Formula  Space group  System  Functional  Volume per atom [Å³/atom]  lab value
monoclinic N$_{7}$Sc$_{4}$Y$_{3}$  No. 12  -  GGA-PBEsol  12.5  -
simple cubic antimony  -  -  GGA-PBE  29.9  volume = 31.55 Å³/atom (diffraction)
Co$_{7}$Nb$_{6}$ mu phase  -  +3% biaxial strain in the (0001) plane  GGA-PBEsol  13.7  -
monoclinic Co$_{3}$Li$_{4}$MnO$_{8}$  No. 12  -  GGA-PBE  8.4  -
rhombohedral As$_{4}$In$_{5}$N  No. 160  -  GGA-PBEsol  25.5  -
orthorhombic FeNi$_{7}$  No. 65  +1.2% uniaxial strain along [001]  EAM (force field)  11.0  -
orthorhombic NbSi$_{4}$Ta$_{2}$Zr  No. 47  at 3 GPa  GGA-PBEsol  15.6  -
BaHfSn2O7  Imma  -  PET-OMat-S (machine-learned potential)  13.8  -
Ga3Al3NP5  Cm  -  GGA-PBE  19.1  -
tetragonal ordered Ba$_{0.5}$Ca$_{0.5}$TiO$_{3}$  No. 123  -  GGA-PBE  12.4  -
cubic erbium dialuminide (ErAl$_{2}$)  No. 227  -  r²SCAN  19.6  -
trigonal ordered In$_{0.5}$Al$_{0.5}$N  No. 156  +1.5% uniaxial strain along [0001]  GGA-PBE  13.3  -
PtNiGe2  Pmc21  +1% uniaxial strain along [001]  GGA-PBE  15.3  -
trigonal Ge$_{9}$Si$_{2}$Sn  No. 156  -  GFN1-xTB (tight binding)  24.5  -
trigonal Ga$_{3}$InN$_{3}$Sb  No. 156  -  rVV10  16.7  -
trigonal Au$_{2}$Li  No. 164  -  SevenNet-l3i5 (machine-learned potential)  16.7  -
rhombohedral Pd$_{5}$SiSn  No. 160  -  GGA-PBE  16.8  -
monoclinic GaInN$_{3}$Y  No. 12  at 6 GPa  MACE-MPA-0 (machine-learned potential)  12.3  -
Ga2PAs  Cmm2  -  PET-MAD-S 1.6+D3(BJ) (machine-learned potential)  21.1  -
tetragonal CsLaO$_{6}$Ti$_{2}$  No. 123  -  SevenNet-0 (machine-learned potential)  12.8  -
orthorhombic Hf$_{2}$NbSi$_{4}$Ti  No. 47  +1.6% biaxial strain in the (100) plane  GGA-PBEsol  16.2  -
tetragonal Ba$_{2}$NbO$_{6}$Ti  No. 123  -2% biaxial strain in the (110) plane  PET-OMAD-S (machine-learned potential)  12.8  -
cubic strontium zirconate  -  -  optB88-vdW  14.5  SrZrO3 (Pnma): volume = 13.79 Å³/atom (diffraction)
trigonal In$_{9}$Lu$_{2}$Sc  No. 164  -0.8% biaxial strain in the (11-20) plane  PET-OMAD-S (machine-learned potential)  22.7  -
hexagonal GaLuO$_{3}$  No. 194  +1% biaxial strain in the (0001) plane  GGA-PBEsol  11.8  -
cubic ordered Al$_{0.75}$Ga$_{0.25}$P  No. 215  +1.6% biaxial strain in the (111) plane  GGA-PBE  21.4  -
orthorhombic ordered PbZrS$_{0.5}$Se$_{2.5}$  No. 38  -  GGA-PBE  31.9  -
monoclinic CrMo$_{2}$Sc  No. 10  -  SevenNet-0 (machine-learned potential)  16.3  -
orthorhombic ordered TiTa$_{0.5}$Nb$_{0.5}$N$_{2}$  No. 25  -  optB88-vdW  10.2  -
monoclinic MgO$_{3}$Zn$_{2}$  No. 8  -  MACE-MPA-0+D3(BJ) (machine-learned potential)  12.0  -
orthorhombic BeO$_{2}$Zn  No. 31  -2% biaxial strain in the (001) plane  optB88-vdW  9.1  -
In2AlAs3  I-4m2  -  PET-MAD-S 1.6 (machine-learned potential)  26.4  -